Q: What does CHGNet 0.3.0 (machine-learned potential) give for trigonal GeSi5 [P-3m1] ([0001] axis strained by +2%, remaining dimensions unchanged) (remark: without LO-TO splitting)?
A: The highest zone-center phonon is 393 cm-1.

Q: What does PET-OMat-S (machine-learned potential) give for FeB2 [R-3m]?
A: The volume is 7.5 Å³/atom.
In the lab, FeB2 (P6/mmm) shows a volume of 8.12 Å³/atom (diffraction).

Task: estimate the r²SCAN result for hexagonal Hf2S [P6_3/mmc] ([0001], [11-20] shear strain component = +0.75%).
Answer: density of states within about 0.2 eV of the Fermi level 0.423 states/eV per atom, energy relative to the unstrained cell 0.362 meV/atom and shear stress 0.794 GPa

Q: What does HSE give for cubic Ba3InO [Pm-3m]?
A: The calculated band gap is 0.00 eV.

Task: estimate the HSE result for orthorhombic Au4AgSb [Cmmm].
Answer: calculated band gap 0.00 eV

Q: What does HSE give for tetragonal Na2UF8 [I4/mmm] (+2.4% (001) biaxial strain)?
A: The volume is 15.6 Å³/atom.

Q: What does MGGAC give for rhombohedral Cu3NbSeTe3 [R3m]?
A: The electron effective mass is 1.06 m_e.

Q: What does HSE give for monoclinic Ag2HfS2Se [C2/m] ([010] axis strained uniaxially by -1%)?
A: The longest distance from Se to its first shell of neighbours is 3.119 Å and the mean transverse strain is 0.328 %.

Q: What does r²SCAN give for hexagonal BaGe3O4 [P-62c] (+2.4% (10-10) biaxial strain)?
A: The volume is 17.4 Å³/atom.

Task: estimate the r2SCAN-L result for Hf2SnS4Te2 [P3m1] (-2.4% biaxial strain in the (0001) plane).
Answer: density of states within about 0.2 eV of the Fermi level 0.268 states/eV per atom

Q: What does GGA-PBEsol give for B2 NiMn [Pm-3m]?
A: The density of states within about 0.2 eV of the Fermi level is 0.780 states/eV per atom, the mean Fermi velocity is 3.284 10⁵ m/s, the spin polarisation near the Fermi level is -65.18 % and the largest spin moment on one atom is 3.419 μB.

Task: estimate the HSE result for Rb3KCu2Sb2 [Pm].
Answer: calculated smallest direct gap 1.822 eV and hole mass (harmonic mean over directions) 1.751 m_e